Computed values

Formula & Space group & Case & Functional & Remark & Volume [Å³ per atom] & measured \\
\hline
Ba2ScRuO6 & Fm-3m & - & rMS-RPBEl & not the ground state & 13.9 & - \\
Mg3BN3 & P4/mmm & -2% biaxial strain in the (001) plane & PET-MAD-S 1.6 (machine-learned potential) & - & 10.3 & unstrained Mg3BN3 (P63/mmc): volume = 12.46 Å³/atom (diffraction) \\
monoclinic HfSnPt2Se8 & P2/m, monoclinic & +2.4% uniaxial strain parallel to [100] & HSE06+D3(BJ) & - & 22.2 & - \\
orthorhombic Ta2S5 & Cmmm, orthorhombic & - & SevenNet-0 (machine-learned potential) & doubtful: it relaxed to a cell whose proportions differ from the given one's by over 8% & 24.9 & - \\
VMnAl2 & F-43m & -1% uniaxial strain along [110] & HSE06 & - & 12.5 & - \\
cubic Tl2NaIrF6 & Fm-3m, cubic & - & PET-MAD-S 1.6 (machine-learned potential) & - & 15.5 & - \\
orthorhombic Hg4SSeTe2 & Amm2, orthorhombic & - & r2SCAN+SOC & - & 31.2 & - \\
monoclinic K3Rh3TeSe5 & Cm, monoclinic & - & HSE06 & - & 23.6 & - \\